| Formula | Functional | Empirical-model Hv [GPa] | Isotropic aggregate V<sub>P</sub> [km/s] | Polycrystalline shear wave velocity [km/s] | Debye temperature from elastic constants [K] | lab value |
|---|---|---|---|---|---|---|
| GaSb | GGA-PBE | 4.262 | 3.944 | 2.308 | 245.2 | Knoop hardness 4.5 GPa, longitudinal speed of sound 4.26 km/s (298 K), transverse speed of sound 2.52 km/s, Debye temperature 274 K (zincblende, 200 K, calorimetric) |